We ran MACE-MPA-0 (machine-learned potential) on GeSi2O6 (space group C222) (+2% uniaxial strain along [001]) and found that its mean atomic volume is 15 Å³ per atom.
When ordered W0.5Mo0.5S2 (space group P-6m2) (+0.75% biaxial strain in the (0001) plane) is calculated with r2SCAN+rVV10, the mean atomic volume is 18 Å³ per atom.
We ran MACE-MPA-0+D3(BJ) (machine-learned potential) on wurtzite cadmium selenide (space group P63mc) (+3% uniaxial strain along [11-20]) and found that its mean atomic volume is 29 Å³ per atom. Experiment gives unstrained CdSe (P63mc) a volume of 28.05 Å³/atom (diffraction).
When SnSi11 (space group C222) is calculated with PBEsol, the mean atomic volume is 16 Å³ per atom.